Calculated properties

Formula & Space group & Method & Remark & Volume per atom [Å3/atom] & observed \\
\hline
LaCuO$_3$ & P2$_1$/c & r2SCAN+D4 & - & 14.8 & LaCuO3 (P4/mmm): volume 11.59 Å³/atom (diffraction) \\
RuRh3 & I4/mmm & r2SCAN-L & - & 14.0 & - \\
Cu$_2$RhAl$_3$ & P4/mmm & MACE-MPA-0 (machine-learned potential) & - & 13.2 & - \\
Pd4CoCu3O8 & R-3m & CHGNet 0.3.0 (machine-learned potential) & - & 11.4 & - \\
Y$_6$Sb$_5$Se & C2/m & MACE-MPA-0 (machine-learned potential) & - & 29.2 & - \\
CdAl$_4$As$_2$P$_2$S & Pm & PBEsol & - & 22.1 & - \\
ordered Cs$_{0.5}$Rb$_{0.5}$Se$_3$ & P1 & r2SCAN & - & 35.0 & - \\
Ta$_5$Ru$_6$Ni & Immm & PBEsol & - & 15.0 & - \\
RhPd4Pt4 & Cm & PBEsol & - & 14.6 & - \\
Sn6CuAg5 & R-3 & HSEsol & - & 21.7 & - \\
Co$_2$CrS$_4$ & P$\bar{4}$2m & r2SCAN+rVV10 & doubtful & 19.4 & - \\
Al$_2$S$_3$ (aluminum sulfide) & C2/m & PBEsol & - & 18.6 & - \\
Zr5GaCd2 & I4/mcm & r2SCAN & - & 21.4 & - \\
B8 aluminum phosphide & - & PBEsol & - & 15.9 & - \\
Sc4IrCu2Zn & R-3m & MACE-MPA-0 (machine-learned potential) & - & 17.5 & - \\
BeCd$_4$Te$_5$ & Imm2 & PBEsol & - & 31.4 & - \\
ordered AlP$_{0.8}$Sb$_{0.2}$ & Imm2 & GFN1-xTB (tight binding) & - & 21.9 & - \\
Rb$_2$ZrBrCl$_5$ & I4mm & SevenNet-0 (machine-learned potential) & - & 32.7 & - \\
Y2Ni2Ga & Immm & r2SCAN & - & 18.4 & - \\
Ru$_2$NiCuAl$_4$ & I4mm & PBEsol & - & 12.8 & - \\
Bi$_3$O$_4$Cl & P4/mmm & HSE06 & - & 17.5 & Bi3O4Cl (C2/c): volume 18.66 Å³/atom (293 K, diffraction) \\
La$_2$ScZn & P4mm & PBEsol & - & 26.0 & - \\
SrTiSb$_2$ & R$\bar{3}$m & PET-OMAD-S (machine-learned potential) & - & 27.3 & - \\
RbNaPtC$_6$N$_6$ & P312 & PBEsol & - & 19.8 & - \\
Nb$_6$BiSb & Pm$\bar{3}$ & PBEsol & - & 18.3 & - \\
CuAuSn & I4/mmm & MACE-MPA-0 (machine-learned potential) & - & 18.9 & - \\
Fr4Na3LiTe4 & I-42m & PBEsol & - & 38.8 & - \\
Pb$_6$Se$_5$Te & C2/m & PET-OMat-S (machine-learned potential) & - & 30.9 & - \\
W$_3$Ir$_2$Ni & Amm2 & r2SCAN & - & 14.5 & - \\
Y$_3$Sc$_2$AlN$_6$ & C2/m & r2SCAN+rVV10 & - & 12.5 & - \\
Sc$_5$IrPt$_4$ & P4/mmm & PBEsol & - & 17.1 & - \\
AuBiAs & P2$_1$3 & PBEsol & - & 23.5 & - \\